1. B2Co2Nd(001) surface (I4/mmm, tetragonal): learned potential, on a structure that it relaxed and DFT didn't CO adsorption energy from a machine learning potential (structure relaxed with that potential, not DFT) -1.51 eV
2. Rb2Se4Te (C2/m, monoclinic): G0W0@r²SCAN (with r²SCAN's spin-orbit coupling added) computed minimum direct band gap (G0W0+SOC) 2.08 eV, computed difference between the direct and fundamental band gaps (G0W0+SOC) 0.13 eV
3. GaGeTe (R-3m, rhombohedral): optB88-vdW ρ_calc 5.19 g/cm^3, E_hull (compound itself excluded from the hull) 1 meV atom⁻¹, density of states at the Fermi energy 0.01 per eV per atom [measured: density 5.3 g/cm³ (rhombohedral, directly measured, below X-ray density)]
4. AsTeZr(010) surface (Immm, orthorhombic): r²SCAN workfunction 5.1 eV
5. low-BaO5Si2: PBEsol ΔSCF, scaled to measurement estimated position of the lowest-energy 4f–5d absorption of trivalent cerium 4.09 eV
6. Bi5MnNd3 (P63/mcm, hexagonal): r²SCAN+rVV10 ρ_calc 9.86 g/cm^3, E_hull (compound itself excluded from the hull) 76 meV atom⁻¹, density of states at the Fermi energy 0.37 per eV per atom
7. GaMo4S8 (F-43m), (110) surface: r²SCAN r2SCAN energy change on adsorption of CH4 without dissociation -0.13 eV
8. Ge2Sb2Se5 (P-3m1): r²SCAN+rVV10 ρ_calc 5.81 g/cm^3, E_hull (compound itself excluded from the hull) 41 meV atom⁻¹, cohesive energy E_c 3.25 eV/atom
9. Ba7Mg(O2)8 (Cm), no spin: PBE0 computed minimum vertical gap between the valence and conduction bands 5.09 eV, ρ_calc 5.13 g/cm^3
10. Ag2BGaS4 (I-4, tetragonal): r²SCANh formation energy per atom -0.5 eV/atom
11. cubic perovskite GaLaO3: r²SCAN shear elastic modulus 116 GPa, elastic modulus 291 GPa
12. Bi2MgS4 (R-3m, rhombohedral): HSE06+D3 V/N 23 A^3/atom
13. MgS3Zn2 (Cmc21, orthorhombic): r²SCAN+U, scaled to measurement r2SCAN+U-derived photon energy of Mn(II) emission 2.31 eV
14. Ge2PrRh2 (I4/mmm, tetragonal): r²SCAN ρ_calc 8.94 g/cm^3, E_hull (compound itself excluded from the hull) -63 meV atom⁻¹, density of states at the Fermi energy 0.54 per eV per atom
15. Mg2Ir5GeB2 (P4/mbm), interstitial H: r²SCAN binding energy E_b of one inserted H atom -0.61 eV, lattice volume expansion due to a single hydrogen interstitial 3.1 Å³, net cell magnetic moment change ΔM for one added H atom 0.00 μ_B
16. Nd2S3 (Pnma, orthorhombic): HSE06+D3 E_hull (compound itself excluded from the hull) -86 meV atom⁻¹
17. CaMg3O12Si4 (C2, monoclinic): GW (G0W0@r²SCAN) computed band gap E_g 8.3 eV
18. SrGaSn (P63/mmc), (10-12) surface: r²SCAN workfunction 3.7 eV
19. Zn3BeSe4 (P-43m), Pd on Zn's site: the study of a defect (r²SCAN, against HSE06's band edges) mid-gap defect formation energy in the most favourable chemical-potential limit 1.37 eV
20. Ag3S2SbSe2 (C2, monoclinic), Cu interstitial (Cu_i): r²SCAN+rVV10, against HSE06's band edges donor ionisation energy (E_C − E_D) 0.05 eV, E_A − E_V 1.03 eV, depth of the defect's deepest level from the nearer band edge 0.05 eV
21. Al2GeMgN4 (I-42m, tetragonal): a calculation of effective masses (r²SCAN on HSE06's structure, without spin-orbit coupling) splitting between the spin-up and spin-down conduction band minima 0.00 eV, energy of the next band above the CBM at the same k-point, relative to the CBM 0.10 eV, smallest energy separation to the next band among states near the valence band maximum 0.00 eV, minimum eigenvalue of the hole effective-mass tensor 1.97 mₑ, m_h* along the heaviest direction 2.06 mₑ, abs(E_v↑ − E_v↓) 0.00 eV
22. OSc6 (P-31m, trigonal): GGA-PBEsol computed band gap E_g 0.0 eV
23. BCoFe (Fmmm, orthorhombic): r²SCAN lowest E_f (antisite pair) -0.13 eV
24. CuNi3O6 (P-1): r²SCAN (remark: the magnetic order is undecided) net spin moment 0.1 Bohr magnetons per atom
25. B6Co21Ti2 (Fm-3m, cubic): r²SCAN shear elastic modulus 101 GPa, elastic modulus 265 GPa
26. ordered In0.125Ga0.875As (F-43m, cubic): HSE formation energy per atom -0.4 eV/atom
27. stannite CdCu2Se4Sn: r²SCAN+rVV10 formation energy per atom -0.4 eV/atom
28. RbGd2AgS4 (Cmcm): r²SCAN+rVV10 highest magnetic moment on any atom 6.96 μ_B, J_s 0.00 T, energy of the lowest non-ferromagnetic order relative to the ferromagnetic state -4 meV per magnetic atom
29. Ag2Te3Ti (C2/m, monoclinic): r²SCAN+rVV10 formation energy per atom -0.4 eV/atom
30. BCa2N (C2/m, monoclinic): HSE computed band gap E_g 0.0 eV
31. Ca3O6Te (R-3, rhombohedral): r²SCAN r2SCAN electronic dielectric constant 3.22
32. CuO8SmW2(11-2) surface (P-1, triclinic): r²SCAN surface energy γ 0.7 J/m^2